DFT results

Within r2SCAN, Zn3CdSe4 (Pmm2) is found to have a lattice parameter along the a axis of 4.071 angstrom, a b of 8.185 angstrom and a lattice parameter c of 5.793 angstrom.
A neutral Y vacancy (next to 5 Se and 1 Zn) in Y4ZnSe3 (I4/mmm) (32-atom cell, from the pure elements) was studied in r2SCAN, where its formation enthalpy equals 2.18 eV.
The (110) facet of Sc8C2N3 (C2/m) (5.5 Å film) was studied in PBEsol, where its specific surface energy equals 1.68 J/m2.
Within HSE06, SnTlTi6C2 (Fm-3m) is found to have a near-Fermi-level density of states (DOS, window half-width ≈ 0.4 eV) of 0.553 states/eV per atom, a G_Hill of 68.75 GPa, a modulus of elasticity (Hill average) of 181.4 GPa, a largest normal-mode wavenumber at the simulation cell's Brillouin-zone center of 640.6 cm^-1, an excess enthalpy over a mechanical mixture of Pm-3m Ti3SnC and Pm-3m Ti3TlC of -10.46 meV/atom and a νH of 0.319.
A two-dimensional (2D) nanosheet of SnZrS2Se2 (Pmn21) (3 layers) was studied in r2SCAN+D3(BJ), where its ionization potential equals 6.47 eV.
Au_Mg in melilite-type MgCa2Si2O7 (1 in 4) was studied in r2SCAN, where its ΔE_sub equals 8.00 eV.
The (110) facet of Ga3PtRu2 (P4/mmm) (8.6 Å film) was studied in r2SCAN+rVV10+SOC, where its specific surface energy equals 1.85 J/m2.
Within MACE-MPA-0 (machine-learned potential), Ni3Pd2PtMnFe (Pm) is found to have a formation enthalpy of -0.02 eV/atom.
Pd_Ti in TiS2 (I41/amd) (1 in 8) was studied in vdW-DF-C09 (remark: doubtful: it includes the strain energy of another functional's geometry), where its ΔE_sub equals 4.02 eV.
The (110) facet of ZnRhSc2 (Fm-3m) (6.9 Å film) was studied in r2SCAN, where its avg. NN distance rNN equals 2.746 angstrom, its vertical distance between the film's topmost and bottommost nuclei equals 4.676 angstrom and its minimum nearest-neighbour distance equals 2.596 angstrom.
Within PET-OMat-S (machine-learned potential), Al_Ga in Bi4GaIn3 (P-43m) (1 in 4) is found to have a ΔE_sub of 0.31 eV.
Si2CN4 (Pc) was studied in r2SCAN, where its computed largest energy gap near the Fermi level equals 4.933 eV and its computed energy gap between occupied and unoccupied states equals 4.933 eV.
Within HSE06, BaSe3 (Pc) is found to have a computed largest energy gap near the Fermi level of 1.460 eV and a computed energy gap between occupied and unoccupied states of 1.460 eV. Experimentally, BaSe3 (P-421m) has a band gap of 1.6 eV (powder, optical absorption edge).
Within r2SCAN, the (110) facet of InPd4Pt2 (C2/m) (10.7 Å film) is found to have a near-Fermi-level density of states (DOS, window half-width ≈ 0.2 eV) of 1.100 states/eV per atom.
La_Sr in AgPdSr2 (P4/mmm) (1 in 16) was studied in r2SCAN+SOC, where its near-Fermi-level density of states (DOS, window half-width ≈ 0.4 eV) equals 0.504 states/eV per atom.
A slab cut parallel to the (001) plane of Ag4Au (about 10 Å thick ({100} on the underlying cubic axes), with Li for the outermost Ag) was studied in HSE06, where its computed energy gap equals 0.00 eV.
The (110) facet of In5Pt (I4/mcm) (10.5 Å film) was studied in vdW-DF-C09, where its computed energy gap equals 0.00 eV.
The (100) facet of ScNaK2F6 (I4/m) (11.9 Å film) was studied in PBEsol, where its ionization potential equals 6.80 eV.
η-Mn3N2 was studied in r2SCAN (remark: not the ground state), where its magnetic moment equals 2.09 Bohr magnetons per atom.
Within r2SCAN, Co2LiSi (Fm-3m) (remark: doubtful) is found to have a near-Fermi-level density of states (DOS, window half-width ≈ 0.4 eV) of 0.503 states/eV per atom.
Zr_Ta in trirutile VTa2O6 (1 in 8) was studied in r2SCAN (remark: not the ground state), where its net magnetic moment of the simulation cell (spin only) equals 11 μB and its largest on-site spin moment equals 2.089 μB.
Within r2SCAN, the (110) surface of Ta5Mo4Co (P4/mmm) (9.0 Å film) is found to have a work function Φ of 4.71 eV.
Nb_Ba in RuLaBa2O6 (R-3) (1 in 8) was studied in r2SCAN (remark: not the ground state), where its mean dopant-site bond length (CN = 9) equals 2.479 angstrom and its atomic volume change ΔΩ/Ω0 equals -1.170 %.
Within PET-MAD-S 1.6 (machine-learned potential), Rb2K2ZnP2 (R3m) is found to have a formation enthalpy of -0.52 eV/atom.
Within HSE06, Cu2SrO2 (I41/amd) is found to have a formation enthalpy of -1.47 eV/atom.
Within r2SCAN, a neutral Ga vacancy (next to 3 Au and 7 Cu) in Au3Cu7Ga4 (P-1) (28-atom cell) is found to have a near-Fermi-level density of states (DOS, window half-width ≈ 0.4 eV) of 0.297 states/eV per atom.
Within r2SCAN, the (11-20) facet of Al4P2AsSb (P3m1) (8.0 Å film) is found to have a CBM depth below vacuum of 3.81 eV.
Hf2Si (I4/mcm) was studied in SCAN, where its near-Fermi-level density of states (DOS, window half-width ≈ 0.4 eV) equals 0.439 states/eV per atom.
Neutral Mo_Nb in CuMoNb2 (P4/mmm) (32-atom cell) was studied in r2SCAN+D3(BJ)-ATM, where its near-Fermi-level density of states (DOS, window half-width ≈ 0.4 eV) equals 0.719 states/eV per atom.
SnCo8 (I4/mmm) was studied in r2SCAN+rVV10, where its near-Fermi-level density of states (DOS, window half-width ≈ 0.2 eV) equals 0.621 states/eV per atom, its spin polarisation near the Fermi level equals -53.69 % and its largest on-site spin moment equals 1.879 μB.
Within PBEsol, NiSiP2 (P3m1) is found to have a near-Fermi-level density of states (DOS, window half-width ≈ 0.4 eV) of 0.364 states/eV per atom.
Within r2SCAN, Al2Ga3In3P8 (Pmm2) is found to have a computed largest energy gap near the Fermi level of 1.710 eV and a computed energy gap between occupied and unoccupied states of 1.710 eV.